crystal; symmetry; system; observed; theory; remark; result
Rb2K3AgO2Te; Pmm2; (100) in-plane biaxial strain of +1%; -; DD-RSH-CAM; -; calculated lowest direct band-gap energy E_dir 3.738 eV
ZnSiN2; P3m1; ε_[11-20] = -0.75%, uniaxial; -; DFT (PBEsol); without LO-TO splitting; highest phonon wavenumber at q = 0 (without LO–TO splitting) 1008 1/cm
LiBeAs; P4/nmm; -; -; GW (G0W0 from PBE); -; calculated electronic band gap 1.65 eV
KC4N3; P-1; -; a = 3.85, b = 8.675, c = 8.846 Å (single crystal, 203 K, single-crystal X-ray diffraction, on the paper's own axes); DFT (r2SCAN); -; "unit-cell edge length a 3.851 angstrom; lattice parameter b 8.703 angstrom; unit-cell parameter c 8.839 angstrom; calculated density 1.500 g/cm^3; ⟨d_NN⟩ 1.404 angstrom; mean interatomic distance between potassium and its 7 nearest neighbouring atoms 2.892 angstrom"